{"compound": "NaMgF3", "space_group": "Cmcm", "system": "started as Cmc21", "method": "PET-MAD-S 1.6 (machine-learned potential)", "incompressibility [GPa]": 73, "measured": "bulk modulus 54 GPa (powder, high-pressure XRD equation of state extrapolated to zero pressure)"}
{"compound": "Al2AsBi", "space_group": "P3m1", "system": "in the unit cell of Al2AsSb", "method": "LDA", "avg. NN distance r_NN [Å]": 2.509, "average nearest-neighbor distance at the 4-coordinate Bi site [Å]": 2.632}
{"compound": "Al2LaO6Y", "space_group": "I-42m", "system": "+0.8% uniaxial strain parallel to [100]", "method": "PBEsol", "cell parameter along the c axis [Å]": 7.519, "calculated density [g/cm3]": 5.994, "avg. NN distance r_NN [Å]": 1.992, "minimum first-shell distance around Y [Å]": 2.328, "d_max from Y to its first coordination shell [Å]": 2.650, "mean ε_trans [%]": -0.174}
{"compound": "O4TaY", "space_group": "P-4m2", "system": "P = 5 GPa", "method": "PET-OMAD-S (machine-learned potential)", "mean atomic volume [A^3/atom]": 10.9, "measured": "O4TaY (P2/c) at ambient pressure: volume 12.25 Å³/atom (diffraction)"}
{"compound": "BaClGe2Hf", "space_group": "Cc", "system": "+1.2% uniaxial strain parallel to [100]", "method": "r²SCAN", "near-Fermi-level density of states (DOS, window half-width ≈ 0.2 eV) [states/eV per atom]": 0.331, "strain energy E_s [meV atom⁻¹]": 0.529, "uniaxial tensile stress (negative in compression) [GPa]": 0.670}
{"compound": "Al2MgO6Sn", "space_group": "R32", "system": "P = 4 GPa", "method": "r²SCAN", "mean atomic volume [A^3/atom]": 9.3}
{"compound": "MoN2Nb", "space_group": "Imm2", "system": "(001) in-plane biaxial strain of +3%", "method": "PBEsol", "near-Fermi-level density of states (DOS, window half-width ≈ 0.2 eV) [states/eV per atom]": 0.369, "strain energy E_s [meV atom⁻¹]": 41.79, "mean in-plane stress (negative in compression) [GPa]": 20.93}
{"compound": "HgLiMgNd", "space_group": "F-43m", "method": "PBE", "remark": "not the ground state", "near-Fermi-level density of states (DOS, window half-width ≈ 0.2 eV) [states/eV per atom]": 2.199, "average electron speed at the Fermi level [10⁵ m/s]": 1.205, "spin polarisation near the Fermi level [%]": 50.82, "maximum spin magnetic moment on a single atom [μ_B]": 3.429}
{"compound": "Co2Fe3Ni", "space_group": "Cmmm", "system": "(001) in-plane biaxial strain of +1%", "method": "EAM (force field)", "remark": "doubtful: it relaxed to a cell whose proportions differ from the given one's by over 8%", "strain energy E_s [meV atom⁻¹]": 0.712, "mean in-plane stress (negative in compression) [GPa]": 1.027}
{"compound": "B2 ClCs", "method": "GW (G₀W₀@LDA)", "calculated band gap [eV]": 7.46, "measured": "band gap 8.3 eV"}
{"compound": "CNRuW", "space_group": "P-6m2", "system": "P = 3 GPa", "method": "PBEsol", "calculated band gap [eV]": 0.00}
{"compound": "Ni", "space_group": "P63/mmc", "system": "ferromagnetic configuration", "method": "r²SCAN", "total magnetic moment per atom [Bohr magnetons per atom]": 0.70, "measured": "Ni (fcc, Fm-3m): saturation moment per atom 0.604 μB (0 K)"}
{"compound": "LaLiO8V3", "space_group": "P3", "method": "PBE+U", "total magnetic moment per atom [Bohr magnetons per atom]": 0.23}
{"compound": "BiLiO3", "space_group": "R-3", "system": "in the unit cell of LiNbO3", "method": "PBE", "remark": "doubtful", "hole effective mass m_h* harmonically averaged over directions [m_0]": 2.311}
{"compound": "LuTaO4", "space_group": "P21", "method": "MACE-MPA-0 (machine-learned potential)", "incompressibility [GPa]": 191}
{"compound": "CaFe2O6Zr", "space_group": "R32", "system": "in the unit cell of CaAl2ZrO6", "method": "BLYP", "total magnetic moment per atom [Bohr magnetons per atom]": 0.52}
{"compound": "24R-SZn", "system": "+1% uniaxial strain parallel to [0001]", "method": "PBEsol", "mean atomic volume [A^3/atom]": 19.3, "measured": "unstrained SZn (P63mc): volume 19.81 Å³/atom (diffraction)"}
{"compound": "Cd3P2", "space_group": "Ia-3", "method": "HSE06", "calculated band gap [eV]": 0.75, "measured": "Cd3P2 (tetragonal, P42/nmc): band gap 0.56 eV (low temperature, from Kane-model analysis, optical measurements)"}
{"compound": "S2Se2TeZn5", "space_group": "I-4m2", "system": "+2% uniaxial strain parallel to [001]", "method": "LDA", "mean atomic volume [A^3/atom]": 21.7}
{"compound": "HgSSeZn", "space_group": "R3m", "method": "Stillinger-Weber (force field)", "Hill shear modulus [GPa]": 28.27, "Young's modulus E in the Hill approximation [GPa]": 74.82, "C11 [GPa]": 110.9, "C12 [GPa]": 51.20, "C13 [GPa]": 48.57, "C33 [GPa]": 117.2}
{"compound": "CaGeH2O4", "space_group": "I-42d", "system": "P = 6 GPa", "method": "r²SCAN", "CBM effective mass [m_0]": 0.44}
{"compound": "HfTaTi2Si4", "space_group": "Pm", "method": "PBE", "remark": "doubtful: it includes the strain energy of another functional's geometry", "formation energy [eV atom⁻¹]": -0.69}
{"compound": "Cu3Hf", "space_group": "P63/mmc", "method": "PBEsol", "formation energy [eV atom⁻¹]": 0.03}
{"compound": "Ba3CoO6Ru", "space_group": "C2/c", "method": "PBE+U", "lattice parameter a [Å]": 9.402, "b-axis lattice constant [Å]": 10.17, "cell parameter along the c axis [Å]": 7.269, "angle between the a and c axes of the conventional cell [deg]": 93.40}
{"compound": "4H-Ge", "space_group": "P63/mmc", "system": "(0001) in-plane biaxial strain of -3%", "method": "Tersoff (force field)", "lowest zone-centre optic mode frequency (negative when imaginary) [1/cm]": 79.24}
{"compound": "CdMg3S3Te", "space_group": "P3m1", "system": "biaxially strained by +2% in the (0001) plane, cell otherwise fixed", "method": "HSE06@PBE", "calculated band gap [eV]": 1.75}
{"compound": "GaP", "method": "PBEsol", "lattice parameter a [Å]": 5.438, "calculated density [g/cm3]": 4.159, "avg. NN distance r_NN [Å]": 2.355, "measured": "a = 5.45 Å (300 K), density 4130 kg/m³, or 4.13 g/cm³ (cubic -43m)"}
{"compound": "CrNbSe4", "system": "sheet", "method": "HSE06", "calculated band gap [eV]": 0.00}
{"compound": "SSeSn", "space_group": "P-3m1", "system": "(0001) in-plane biaxial strain of -2.4%", "method": "PBE+D3(BJ)", "strain energy E_s [meV atom⁻¹]": 12.04, "mean in-plane stress (negative in compression) [GPa]": -3.474}
{"compound": "Pd3Sb", "space_group": "I-4", "method": "LDA", "formation energy [eV atom⁻¹]": -0.36}
{"compound": "Ge2Pd6Si", "space_group": "P-6", "system": "[0001], [11-20] shear strain component = +1.5%", "method": "PET-OMAD-S (machine-learned potential)", "strain energy E_s [meV atom⁻¹]": 0.735, "τ_shear [GPa]": 1.092}
{"compound": "Cl10CoCs6Zn", "space_group": "I-42m", "system": "P = 4.5 GPa", "method": "PBEsol", "maximum spin magnetic moment on a single atom [μ_B]": 2.273}